* γ-magnesium hydride, +1.6% uniaxial strain along [010]: r²SCAN directional harmonic mean hole mass ⟨1/m_h*⟩⁻¹ 1.252 m_e, strain energy E_s 0.534 meV atom⁻¹, axial stress under uniaxial loading (tensile positive) 1.247 GPa
* PbLa2BaO6 [R-3]: GGA-PBEsol directional harmonic mean hole mass ⟨1/m_h*⟩⁻¹ 1.056 m_e, median ħω of optical transitions 7.070 eV
* hafnium oxide [Pmn21], +2.25% shear strain between [100] and [010]: HSE (remark: doubtful) directional harmonic mean hole mass ⟨1/m_h*⟩⁻¹ 2.938 m_e
* zinc telluride [P6422], at 2 GPa: r²SCAN directional harmonic mean hole mass ⟨1/m_h*⟩⁻¹ 0.287 m_e [experiment: ZnTe (F-43m) at ambient pressure: hole mass = 0.65 m_e (298 K)]
* NbNaS2 [P-6m2], -1% biaxial strain in the (0001) plane: LDA+SOC directional harmonic mean hole mass ⟨1/m_h*⟩⁻¹ 0.663 m_e
* chalcopyrite copper gallium telluride, -0.5% uniaxial strain along [110]: GLLB-SC directional harmonic mean hole mass ⟨1/m_h*⟩⁻¹ 0.161 m_e [experiment: CuGaTe2 (I-42d): hole mass = 0.65 m_e (powder, doped, 300 K, density-of-states mass from measured Seebeck and Hall data)]
* ordered Rb1.5Na0.5AuAs [Pm]: PBEsol+D3(BJ) directional harmonic mean hole mass ⟨1/m_h*⟩⁻¹ 1.258 m_e
* Ca4PS2Cl [I4/mmm]: r²SCAN directional harmonic mean hole mass ⟨1/m_h*⟩⁻¹ 0.629 m_e, G_H 37.11 GPa, Young's modulus E in the Hill approximation 90.16 GPa, elastic stiffness c11 127.3 GPa, elastic stiffness c12 21.34 GPa
* Mg2AgAlTe4 [I-42m], -1.5% biaxial strain in the (100) plane: GGA-PBEsol directional harmonic mean hole mass ⟨1/m_h*⟩⁻¹ 0.372 m_e, strain energy E_s 1.853 meV atom⁻¹, average in-plane stress (tensile positive) -0.627 GPa
* MoSrS4 [I41/amd]: r²SCAN directional harmonic mean hole mass ⟨1/m_h*⟩⁻¹ 2.084 m_e
* thortveitite (Sc2Si2O7) [C2/m], at 5 GPa: GGA-PBEsol directional harmonic mean hole mass ⟨1/m_h*⟩⁻¹ 2.846 m_e
* ordered Hg0.5Mg0.5Se0.5Te0.5 [P-4m2]: GGA-PBEsol directional harmonic mean hole mass ⟨1/m_h*⟩⁻¹ 0.150 m_e
* Hf2Sn2S7Se [P3m1]: r2SCAN+D3(BJ) directional harmonic mean hole mass ⟨1/m_h*⟩⁻¹ 0.552 m_e
* Pb3Sb2O8 [C2/m], +3% biaxial strain in the (001) plane, other dimensions held: rev-vdW-DF2 (remark: doubtful) directional harmonic mean hole mass ⟨1/m_h*⟩⁻¹ 1.553 m_e
* GaInS3 [R3m]: optB88-vdW (remark: doubtful: the gap is so narrow that the bands may be inverted) directional harmonic mean hole mass ⟨1/m_h*⟩⁻¹ 0.778 m_e
* ordered BiYTe1.5S1.5 [Pm]: r2SCAN+rVV10 directional harmonic mean hole mass ⟨1/m_h*⟩⁻¹ 0.532 m_e
* Bi2Si3O9 [P63/m], +0.75% biaxial strain in the (10-10) plane: GGA-PBEsol directional harmonic mean hole mass ⟨1/m_h*⟩⁻¹ 2.090 m_e, strain energy E_s 0.411 meV atom⁻¹, average in-plane stress (tensile positive) 0.923 GPa
* CsHgAs3O6 [R3]: r²SCAN directional harmonic mean hole mass ⟨1/m_h*⟩⁻¹ 0.932 m_e
* RbIBr6 [R-3m]: DFT-LDA directional harmonic mean hole mass ⟨1/m_h*⟩⁻¹ 0.160 m_e, median ħω of optical transitions 1.234 eV
* Mg2Hg2SSe3 [R3m]: r²SCAN directional harmonic mean hole mass ⟨1/m_h*⟩⁻¹ 0.191 m_e
* SiSSe [P21/c], +1% uniaxial strain along [001]: rMS-RPBEl (remark: doubtful) directional harmonic mean hole mass ⟨1/m_h*⟩⁻¹ 2.252 m_e
* CdAlSbSe [R3m]: HLE17 directional harmonic mean hole mass ⟨1/m_h*⟩⁻¹ 0.239 m_e
* magnesium aluminate [Cmce]: HSE (remark: doubtful) directional harmonic mean hole mass ⟨1/m_h*⟩⁻¹ 1.651 m_e
* C5H10CdN4O4S2 [P212121]: rVV10 (remark: doubtful) directional harmonic mean hole mass ⟨1/m_h*⟩⁻¹ 5.994 m_e